DFT results

Q: What does GGA-PBEsol give for NiTe2V2O10 (space group P-1)?
A: The maximum spin magnetic moment on a single atom is 1.451 μB.

Task: estimate the HSE result for Mn$_2$SnF$_6$ (space group P-31m, No. 162).
Answer: maximum spin magnetic moment on a single atom 4.453 μB

Q: What does DFT-LDA give for a neutral Mg vacancy in MgCo (space group Fd-3m) (24-atom cell)?
A: The maximum spin magnetic moment on a single atom is 1.418 μB.

Q: What does DFT-LDA give for MgVO$_3$(010) surface (space group Cmcm, No. 63) (5.1 Å film)?
A: The maximum spin magnetic moment on a single atom is 1.101 μB.

Task: estimate the HSE result for Rb$_2$VCl$_4$Br$_2$(100) surface (space group I4/mmm, No. 139) (10.6 Å film).
Answer: maximum spin magnetic moment on a single atom 1.007 μB

Task: estimate the r²SCAN50 result for CsKNiCl$_5$ (space group Imm2, No. 44).
Answer: maximum spin magnetic moment on a single atom 1.551 μB

Q: What does GGA-PBEsol give for the (010) surface of NbCrTe5 (space group P21/m) (5.7 Å film)?
A: The maximum spin magnetic moment on a single atom is 3.349 μB.

Q: What does GGA-PBEsol give for plutonium oxide chloride (space group P4/nmm, No. 129)?
A: The maximum spin magnetic moment on a single atom is 4.285 μB.

Measurements on KFeO2 (Pbca) find an ordered moment of 3.91 μB (for Fe).
Task: estimate the optB86b-vdW result for potassium monoferrite (space group I-42d, No. 122).
Answer: maximum spin magnetic moment on a single atom 3.436 μB

Task: estimate the DFT-LDA result for CrGa$_2$AlO$_6$ (space group R3, No. 146).
Answer: maximum spin magnetic moment on a single atom 2.978 μB

Experimentally, FeF2 (P42/mnm) has an ordered moment of 4 μB (for Fe, 23 K).
Q: What does BEEF-vdW give for iron difluoride (space group Pbcn, No. 60) (remark: not the ground state)?
A: The maximum spin magnetic moment on a single atom is 3.686 μB.

Task: estimate the r²SCAN result for VGeO$_4$ (space group I-4, No. 82).
Answer: maximum spin magnetic moment on a single atom 0.798 μB

Task: estimate the HSE result for Sb2CrS6 (space group P-1).
Answer: maximum spin magnetic moment on a single atom 2.986 μB

Task: estimate the vdW-DF-cx result for Mo$_3$VTe$_8$ (space group P-6m2, No. 187) (remark: doubtful: the moment doesn't fit the electron count, so bands are partly filled on this k-mesh).
Answer: maximum spin magnetic moment on a single atom 0.924 μB

Q: What does HISS give for As substituting for O (site 2 of 2) in BeH2O2 (space group P212121) (1 in 16) (remark: doubtful: the result may have an error that comes from the set-up or the analysis)?
A: The maximum spin magnetic moment on a single atom is 0.092 μB.

Task: estimate the DFT-LDA result for the (311) surface of MoO2 (space group Fm-3m) (8.9 Å film) (remark: doubtful).
Answer: maximum spin magnetic moment on a single atom 0.756 μB

Q: What does GGA-PBEsol give for Cs$_2$NaTiF$_6$(110) surface (space group Fm-3m, No. 225) (6.2 Å film)?
A: The maximum spin magnetic moment on a single atom is 0.727 μB.

Task: estimate the r²SCAN+D3(BJ) result for a 2D slab of VSn$_2$PtS$_8$ (space group Cm, No. 8) (1 layer).
Answer: maximum spin magnetic moment on a single atom 1.147 μB

Task: estimate the r²SCAN result for Cd$_2$MnHgTe$_4$ (space group Pmm2, No. 25).
Answer: maximum spin magnetic moment on a single atom 4.498 μB

Task: estimate the DFT-LDA result for caesium nickel bromide (space group P6$_3$/mmc, No. 194).
Answer: maximum spin magnetic moment on a single atom 1.321 μB

Q: What does HSE give for RbKMnF$_6$ (space group F-43m, No. 216)?
A: The maximum spin magnetic moment on a single atom is 2.659 μB.

Q: What does HSE give for neutral H at an interstitial site (H$_\text{i}$) in Mg$_3$MoO$_6$ (space group R-3, No. 148) (40-atom cell) (remark: doubtful: differences from other cells or methods may come from unequal k-meshes, smearings or other settings)?
A: The maximum spin magnetic moment on a single atom is 0.588 μB.

Task: estimate the r²SCAN result for In2TiFCl4 (space group P4/mmm).
Answer: maximum spin magnetic moment on a single atom 0.861 μB

Q: What does HSE give for TiMn$_2$S$_6$ (space group P-3m1, No. 164)?
A: The maximum spin magnetic moment on a single atom is 3.527 μB.

Q: What does GGA-PBEsol give for neutral H at an interstitial site (H$_\text{i}$) in BaZrSiO$_5$ (space group C2/c, No. 15) (32-atom cell) (remark: doubtful: differences from other cells or methods may come from unequal k-meshes, smearings or other settings)?
A: The maximum spin magnetic moment on a single atom is 0.511 μB.

Task: estimate the HSE result for WVO$_4$(010) surface (space group Pbcn, No. 60) (16.6 Å film) (remark: not the ground state).
Answer: maximum spin magnetic moment on a single atom 2.234 μB

Q: What does HSE give for neutral H at an interstitial site (H$_\text{i}$) in K$_2$MgC$_2$O$_6$ (space group R-3m, No. 166) (33-atom cell) (remark: doubtful: the result may have an error that comes from the set-up or the analysis)?
A: The maximum spin magnetic moment on a single atom is 0.261 μB.

Task: estimate the GGA-PBEsol result for AgCrTiS$_4$ (space group P2, No. 3) (remark: doubtful: the moment doesn't fit the electron count, so bands are partly filled on this k-mesh).
Answer: maximum spin magnetic moment on a single atom 2.549 μB

Task: estimate the HSE result for CoIrF6 (space group R-3, No. 148).
Answer: maximum spin magnetic moment on a single atom 2.725 μB

Q: What does HSEsol give for RbMgMnCl$_6$(100) surface (space group C2, No. 5) (13.0 Å film)?
A: The maximum spin magnetic moment on a single atom is 3.848 μB.

Q: What does DFT-LDA give for MnBiS$_2$Cl(010) surface (space group Pnma, No. 62) (7.7 Å film) (remark: not the ground state)?
A: The maximum spin magnetic moment on a single atom is 4.476 μB.

Q: What does r²SCAN give for Fr2MnCl4 (space group I4/mmm)?
A: The maximum spin magnetic moment on a single atom is 4.534 μB.